Calculated properties

Compound & Space group & System & Functional & Remark & Result & expt. \\
\hline
tetragonal Ta3Ru5B2 & #127 & -1.2% axial strain in the [110] direction & DFT (PBE) & doubtful: the k-mesh, or the interpolation on it, may be too coarse & unit-cell parameter c 3.014 Å; ρ 13.31 g/cm3; average distance from each atom to its closest neighbor 2.332 Å; minimum distance from B to its nearest neighbors 2.180 Å; d_max from B to its first coordination shell 2.214 Å; mean transverse strain ε_trans 0.313 % & - \\
tetragonal K2TaNbO6 & #123 & - & DFT-LDA & - & arithmetic mean of the Voigt and Reuss shear moduli 129.4 GPa; E_Hill 322.5 GPa; elastic stiffness constant C11 471.5 GPa; elastic stiffness constant C12 81.73 GPa; elastic stiffness constant C13 81.66 GPa & - \\
CdMnS2 & Cm & - & PET-OMat-S+D3(BJ) (machine-learned potential) & - & volume 23.1 Å³ per atom & - \\
orthorhombic AlB3N3P & #25 & - & PET-OMat-S+D3(BJ) (machine-learned potential) & - & volume 11.0 Å³ per atom & - \\
orthorhombic TiSnO4 & #30 & - & PET-OMAD-S (machine-learned potential) & - & volume 11.1 Å³ per atom & - \\
trigonal WMoN2 & #164 & [1-100]–[0001] shear strain: +0.75% & revTPSS & - & electronic DOS in a window of about ±0.2 eV centered on the Fermi energy 0.430 states/eV per atom; ⟨v_F⟩ 7.457 10⁵ m/s & - \\
ZnSeO4 & - & two-dimensional crystal & DFT (PBEsol) & - & calculated band-gap energy 1.75 eV & - \\
simple cubic Bi & Pm-3m & - & DFT (PBE) & - & volume 35.1 Å³ per atom & Bi (R-3m): volume = 35.07 Å³/atom (78 K, diffraction) \\